With a learned potential, on slabs that it relaxed and DFT didn't, we obtain for Sc3Cu4Ge4 (Immm) an area-weighted surface energy of the Wulff shape (MLIP-relaxed slabs, no DFT relaxation) of 1.65 J m⁻², a fractional contribution of the dominant facet family to the Wulff surface area, using MLFF-relaxed rather than DFT-relaxed slabs of 39 %, a flatness of the Wulff construction from slabs optimized with a machine-learned interatomic potential and not with DFT of 1.124, a Wulff shape elongation (MLIP-relaxed slabs, no DFT relaxation) of 1.02 and an equilibrium morphology sphericity (slabs optimised by ML potential, not by DFT) of 0.95.
Calculations on Ta4C3(0001) surface (R3m, rhombohedral) with r2SCAN yield a surface energy per unit area of 2.82 J m⁻².
Calculations on Ca2FeAlO5 (Ima2) (transition: Néel) with r2SCAN+U fit to orders, Monte Carlo yield a T_N from exchange constants fitted to spin-configuration energies of 418 K. Experiment gives it a Néel temperature of 333 K.
With r2SCAN, we obtain for KCeS2 (R-3m) a B_0 of 41 GPa.
Calculations on HoCuS2 (Pnma, orthorhombic) with r2SCAN yield a formation energy of -1.61 eV atom⁻¹.
Calculations on Yb5Si3 (P6_3/mcm, hexagonal) with r2SCAN yield a formation energy of -0.61 eV atom⁻¹. When it is measured, the formation enthalpy is -386.4 kJ/mol (298 K, Knudsen effusion mass spectrometry and weight loss).
With HSE06, we obtain for ReSeS (P-1) a calculated VBM–CBM gap of 1.79 eV. Experiment gives ReSeS (alloy, P-1) an optical gap of 1.39 eV (exciton peak in optical absorption).
With r2SCAN+rVV10, we obtain for the (10-10) surface of RaTaS3 (P63/mmc) a surface energy per unit area of 0.46 J m⁻².
With RPBE, we obtain for Cu2Sb-type MnAlGe(001) surface (P4/nmm, tetragonal) (remark: on (001), next to Al and Ge) a DFT-RPBE H2 dissociation barrier starting from the gas-phase molecule of 0.56 eV, a RPBE energy of the H2 dissociation transition state relative to the gas-phase molecule and clean surface of 0.56 eV and a RPBE energy of H2 fragments coadsorbed on neighboring sites of -0.10 eV.
With evGW0 from r2SCAN, we obtain for PbTiO4 (I4_1md, tetragonal) an evGW0 direct band gap of 2.59 eV.
Calculations on a carbon monovacancy (V_C) in antifluorite Mg2C with a hydrogen-like model (on r2SCAN's band mass) (remark: a hydrogen-like estimate) yield a ΔE between deepest V_anion level and nearest band edge (DD-RSH-CAM) of 0.07 eV and a DD-RSH-CAM donor transition level below the conduction band minimum of 0.02 eV.
Calculations on Sr3Pt2Zn3(001) surface (Cmcm, orthorhombic) with r2SCAN yield a workfunction of 3.24 eV.
With r2SCAN, we obtain for LiY2Si2 (P4/mbm) a formation energy of -0.71 eV atom⁻¹.
Calculations on oxygen at an interstitial site (O_i) in Sc3SbTe3 (I4_132, cubic) with r2SCAN yield a binding energy of an extra oxygen atom to the host lattice of 2.56 eV, a ΔV on adding one O atom of 14.2 Å³ and a net spin moment change of the simulation cell after inserting one oxygen atom of 0.00 μ_B.
Calculations on YHf2N3 (P-3m1) with r2SCAN yield a lowest Drude plasma frequency in any crystal direction of 6.70 eV, a plasma frequency maximized over polarization directions of 6.79 eV, an intraband plasma frequency for a-axis polarisation of 6.70 eV, a b-axis plasma energy ħω_p of 6.70 eV, a c-axis plasma frequency of 6.79 eV and a Fermi velocity (RMS average) of 9.31 10⁵ m/s.
With r2SCAN, we obtain for ZrAl3-type MnPd3(112) surface a workfunction of 4.60 eV.
Calculations on SmIrIn2(010) surface (Cmcm, orthorhombic) with RPBE yield a RPBE ΔE_ads(*H) of -0.17 eV, a RPBE ΔE_ads(*S) of -1.93 eV and a ΔE_H* − ΔE_S* (RPBE) of 1.76 eV.
With r2SCAN, we obtain for half-Heusler MnCoSb (F-43m, cubic) a volume per atom of 16.6 Å³/atom.
With HSE06, we obtain for BaPbF6 (R-3m, rhombohedral) a calculated minimum direct energy gap of 5.52 eV, a calculated band-gap energy (incl. SOC) of 5.56 eV, a calculated density of 5.88 g/cc and an E_compound − E_competing phases of -38 meV atom⁻¹.
With DD-r2SCANH with spin-orbit coupling, we obtain for Hg2SnSiP4 (I-4) a calculated VBM–CBM gap of 1.12 eV.
Calculations on 1T-CrSe2 with r2SCAN+rVV10 yield an interlayer sliding barrier of 5.55 meV Å⁻² and an interlayer sliding barrier (at the harder gap if there are two) of 5.55 meV Å⁻².
Calculations on tetragonal trirutile CrTa2O6 with r2SCAN+rVV10 yield a largest atomic magnetic moment of 2.44 μ_B, a μ_0M of 0.00 T and a min(E_non-FM) − E_FM of -25 meV per magnetic atom.
Calculations on SrInAlTe4 (P4/nbm, tetragonal) with HSE06 yield a calculated VBM–CBM gap of 1.48 eV.
Calculations on Ho5Rh2O12(11-2) surface (C2/m, monoclinic) with r2SCAN yield a surface energy per unit area of 1.08 J m⁻².